| compound | space group | system | lab value | functional | remark | result |
|---|---|---|---|---|---|---|
| Na2TaNbO6 | R3 | +2% biaxial strain in the (0001) plane | - | HSE06@PBE | - | calculated Eg^dir 4.351 eV |
| PbSi5Ge6 | Pmm2 | - | - | PET-OMAD-S (machine-learned potential) | - | bulk modulus B0 68 GPa |
| CdZnW2O8 | P2 | +0.8% uniaxial strain along [001] | - | DFT (PBE) | doubtful | conduction-band effective mass 1.87 m_e |
| K6MnO4 | P6_3mc | ferromagnetic order | - | r2SCAN meta-GGA | - | net magnetic moment μ 0.45 μB/atom |
| Ru5Ir | R32 | - | - | MACE-MPA-0 (machine-learned potential) | - | formation enthalpy -0.03 eV/atom |
| Cd2ReC2 | Imm2 | - | - | PET-OMat-S (machine-learned potential) | - | formation enthalpy 0.99 eV/atom |
| ordered InAs0.5Sb0.5 | P3m1 | - | - | SevenNet-0 (machine-learned potential) | - | atomic volume 33.0 Å³ per atom |
| ordered Sn0.5Si0.5O2 | P-42_1m | +1.5% equibiaxial strain in (001) | - | DFT (PBE) | - | ε⊥ (normal to the (001) plane) -0.793 % |
| HgH2 | P4_2/mnm | - | - | PBE+D4 | - | C11 10.28 GPa; C12 12.83 GPa; C13 8.09 GPa; C33 13.09 GPa; C44 6.09 GPa |
| PbSrNF | R3m | - | - | PBE+SOC | - | conduction-band effective mass 0.27 m_e |
| NiWMoAl | F-43m | - | - | DFT (PBE) | - | minimum optical phonon frequency ω_min at the Γ point (imaginary modes negative) 170.3 1/cm |
| HfVS4 | C2/m | spin-restricted | - | DFT-LDA | doubtful: it includes the strain energy of another functional's geometry | energy relative to the ferromagnetically initialized configuration -31.78 meV per V atom |
| BaAl2ZrO6 | R32 | under 6 GPa pressure | - | DFT (PBE) | - | unit-cell edge length a 5.347 Å; cell length c 13.12 Å; density 5.806 g/cm³; mean nearest-neighbour distance 1.996 Å; d_min(Zr–first shell) 2.072 Å; longest Zr–neighbour distance in the first coordination sphere 2.072 Å |
| full-Heusler MnCo2Ge | - | - | - | r2SCAN meta-GGA | without LO-TO splitting | maximum zone-center phonon frequency (no LO-TO splitting) 283 1/cm |
| hexagonal BaTiO3 | P6_3/mmc | -1% strain applied along the [1-100] axis | unstrained BaTiO3 (P63/mmc): volume 13.21 Å³/atom (296 K, diffraction) | rigid-ion Morse (force field) | - | atomic volume 13.2 Å³ per atom |
| Sr2TiSnO6 | P4/mmm | - | - | DFT-LDA | doubtful | conduction-band effective mass 1.70 m_e |
| Mg2ZrGeO6 | R3 | - | - | r²SCAN0 | - | calculated Eg 7.20 eV |
| KNaMn2F7 | Imma | - | - | r2SCAN meta-GGA | - | net magnetic moment μ 0.82 μB/atom |
| W2MoReTe8 | Pm | -1.6% biaxial strain in the (001) plane | - | PBE+D3(BJ) | - | longest W–neighbour distance in the first coordination sphere 2.845 Å; ε⊥ (normal to the (001) plane) 2.140 % |
| SiC | I-4m2 | - | SiC (R3m): volume 10.35 Å³/atom (diffraction) | PET-OMAD-S (machine-learned potential) | - | atomic volume 10.7 Å³ per atom |
| Ag3Cu3Sn2 | Pm | - | - | DFT (PBEsol) | - | N(E) within ~0.2 eV of EF 0.271 states/eV per atom |
| wurtzite GaP | - | (0001) in-plane biaxial strain of +1.5%, no out-of-plane cell relaxation | GaP (wurtzite, P63mc): band gap 2.13 eV (nanostructure, 4 K) | GW (G₀W₀@PBE) | - | calculated Eg^dir 1.883 eV |
| NaCaNiF6 | P-31c | - | - | r2SCAN meta-GGA | - | largest atomic spin magnetic moment 2.220 μB |
| GdIr3 | R-3m | - | - | PET-OMat-S (machine-learned potential) | - | C11 271.5 GPa; C12 189.3 GPa; C13 129.7 GPa; C33 344.5 GPa; C44 -24.72 GPa |
| TiPO4 | Cmcm | - | - | DFT (PBEsol) | doubtful | N(E) within ~0.4 eV of EF 0.268 states/eV per atom |
| OsFeSb3As | Pm | +3% uniaxial strain along [010] | - | SevenNet-l3i5 (machine-learned potential) | - | strain energy Es 3.157 meV/atom; uniaxial stress (+ tensile, − compressive) 1.545 GPa |
| SrZn3O4 | R-3m | - | - | rigid-ion Morse (force field) | - | minimum optical phonon frequency ω_min at the Γ point (imaginary modes negative) 94.73 1/cm |
| Ga3NP2 | P3m1 | - | - | r²SCAN+rVV10 | - | C44 53.66 GPa; Hill-averaged Poisson ratio 0.263; calculated Vickers hardness (empirical relation) 8.955 GPa; longitudinal sound velocity vl (polycrystalline) 6.318 km s⁻¹; polycrystalline transverse sound velocity 3.582 km s⁻¹; θD from the mean sound velocity 460.5 K |
| Sn2SiC2 | R3m | - | - | DFT-LDA | - | atomic volume 16.2 Å³ per atom |
| CaMgPI | R3m | cell parameters taken from CaMgPBr | - | PBE+D3 | - | calculated Eg 1.88 eV |
| zinc-blende ZnS | - | -3.6% equibiaxial strain in (001) | unstrained ZnS (zincblende, F-43m): band gap 3.7 eV (300 K) | HSE06 hybrid DFT | - | calculated Eg 3.49 eV |
| chlorargyrite (AgCl) | - | - | electron mass 0.302 m_e | GFN1-xTB (tight binding) | - | conduction-band effective mass 0.74 m_e |